Computed values

Rh₈CuNi (space group P4/mmm); r2SCAN; volume: 13.3 Å³ per atom
P4S9 (space group P21/c); rVV10; volume: 24.8 Å³ per atom [experiment: volume 25.03 Å³/atom (diffraction)]
Sc5Ag4Al (space group P4/mmm); r²SCAN+SOC; volume: 19.8 Å³ per atom
SrCaPb₂Te₄ (space group Imma), Imma order with 62% unlike pairs; PET-OMat-S (machine-learned potential); volume: 35.6 Å³ per atom
ScGa2 (space group P6/mmm); MACE-MPA-0 (machine-learned potential); volume: 17.9 Å³ per atom [experiment: ScGa2 (Imma): volume 18.06 Å³/atom (diffraction)]
Hf₂SnS₅Se (space group P3m1); r²SCAN+rVV10; volume: 23.0 Å³ per atom
Sn₄Ge₂S₃Te₃ (space group P2/m); vdW-DF2; volume: 31.3 Å³ per atom
C₄HN₅ (space group P2₁/c); r²SCAN+D3(BJ)-ATM; volume: 12.4 Å³ per atom [experiment: volume 12.52 Å³/atom (110 K, diffraction)]
B₅Al₂Sb₇ (space group I-4m2); r2SCAN; volume: 21.1 Å³ per atom
CaAuIn (space group Pnma), at 2 GPa; PBEsol; volume: 22.7 Å³ per atom [experiment: CaAuIn (Pnma) at ambient pressure: volume 23.72 Å³/atom (diffraction)]
Ag₃ScGa₂Se₆ (space group I-4); HSE06; volume: 26.1 Å³ per atom
Ge₃Sn₆C (space group R3m); r2SCAN; volume: 27.5 Å³ per atom
Ni₃Sb₄ (space group C2/m); r2SCAN; volume: 18.6 Å³ per atom
anatase-type ZrO2 (space group I41/amd); PBEsol; volume: 14.2 Å³ per atom [experiment: ZrO2 (P21/c): volume 11.70 Å³/atom (diffraction)]
PbMgSn₂S₄ (space group Cmmm); HSE06; volume: 23.2 Å³ per atom
C6F4I2 (space group P21/c); rVV10; volume: 17.2 Å³ per atom [experiment: volume 17.39 Å³/atom (180 K, diffraction)]